We ran SevenNet-l3i5 (machine-learned potential) on KRbCdFCl<sub>3</sub> (space group Imm2) and found that its volume is 28.2 Å³/atom.

When Sr<sub>2</sub>PdH<sub>4</sub> (space group I4/mmm) is calculated with SevenNet-0 (machine-learned potential), the volume is 15.6 Å³/atom.

We ran HSE12 on Ta2Mn2Ir3Rh (space group Fmmm) and found that its volume is 15.0 Å³/atom.

When MgZn<sub>2</sub>O<sub>3</sub> (space group I4/mmm) is calculated with MS-B86bl (remark: doubtful: the cell isn't fully relaxed), the volume is 9.9 Å³/atom.

We ran SevenNet-l3i5 (machine-learned potential) on LiHgBiF<sub>6</sub> (space group P3) and found that its volume is 12.9 Å³/atom.

When La<sub>3</sub>Sn<sub>2</sub>Ga (space group P-3m1) is calculated with DFT (PBEsol), the volume is 28.6 Å³/atom.

We ran r2SCAN meta-GGA on BaCu<sub>2</sub>GeS<sub>3</sub>Se (space group P1) ((100) in-plane biaxial strain of +2%) and found that its volume is 23.6 Å³/atom.

We ran DFT (PBEsol) on MnIn (space group P6/mmm) and found that its volume is 18.9 Å³/atom.

When Al<sub>4</sub>Se<sub>3</sub>SH<sub>4</sub> (space group P1) is calculated with rVV10, the volume is 20.8 Å³/atom.

When Ba<sub>2</sub>YAsO<sub>6</sub> (space group Fm-3m) is calculated with DFT (PBEsol), the volume is 13.7 Å³/atom.

We ran PET-OMAD-S+D3(BJ) (machine-learned potential) on HfSnS<sub>4</sub> (space group P-3m1) ((0001) in-plane biaxial strain of +0.5%) and found that its volume is 20.8 Å³/atom.

We ran rVV10 on SnPS<sub>3</sub> (space group R-3) (-1% strain applied along the [11-20] axis) and found that its volume is 24.6 Å³/atom. Experiment gives unstrained SnPS3 (P21/c) a volume of 22.66 Å³/atom (diffraction).

When PbSe (lead(II) selenide) (space group P3m1) is calculated with DFT-LDA, the volume is 28.1 Å³/atom. Experiment gives PbSe (Fm-3m) a volume of 28.67 Å³/atom (298 K, diffraction).

When La<sub>2</sub>AsTe (space group R-3m) ((11-20) in-plane biaxial strain of -1%) is calculated with r2SCAN+SOC, the volume is 31.5 Å³/atom.

When Y4SeO3F4 (space group I4mm) is calculated with r2SCAN meta-GGA, the volume is 13.5 Å³/atom.

When Sn<sub>2</sub>Ge<sub>3</sub>Se<sub>2</sub>S<sub>3</sub> (space group Cm) is calculated with r2SCAN meta-GGA, the volume is 24.1 Å³/atom.